Computed values

tetragonal La5Si3 in No. 140 by PBEsol => formation enthalpy -0.63 eV per atom
C14 TiMn2 by revPBE+D3 => formation enthalpy -0.31 eV per atom [measured: formation enthalpy -0.3 eV per atom (give or take 0.023, at 298 K, by drop calorimetry)]
orthorhombic silver chromate by r2SCAN+D4 => formation enthalpy -1.20 eV per atom [measured: formation enthalpy -712.1 kJ/mol, or -1.054 eV/atom (298 K)]
CuP2 in P21/c by BEEF-vdW => formation enthalpy -0.11 eV per atom [measured: formation enthalpy -121 kJ/mol, or -0.418 eV/atom (298 K)]
Mo2C in Pbcn by SCAN => formation enthalpy -0.09 eV per atom [measured: formation enthalpy -0.181 eV/atom (orthorhombic, 298 K)]
orthorhombic CsYHgSe3 in No. 63 by rev-vdW-DF2 => formation enthalpy -1.27 eV per atom
orthorhombic CsCdAuS2 in No. 67 by vdW-DF-cx => formation enthalpy -0.76 eV per atom
orthorhombic Ba3ThSe7 in No. 44 by r2SCAN+rVV10, corrected for spin-orbit coupling => formation enthalpy -1.92 eV per atom
MgFe2O4 in Imma by revPBE => formation enthalpy -1.58 eV per atom [measured: MgFe2O4 (Fd-3m): formation enthalpy -341.4 kcal/mol (298 K)]
orthorhombic strontium hydroxide in No. 62 by LAK => formation enthalpy -2.00 eV per atom [measured: formation enthalpy -968.9 kJ/mol (298 K)]
Ag2PdO2 in Immm by revPBE+D3 => formation enthalpy -0.09 eV per atom
tetragonal thallium selenoiodide in No. 128 by OFR2 => formation enthalpy -0.61 eV per atom [measured: formation enthalpy -609.7 kJ/mol (298 K, EMF)]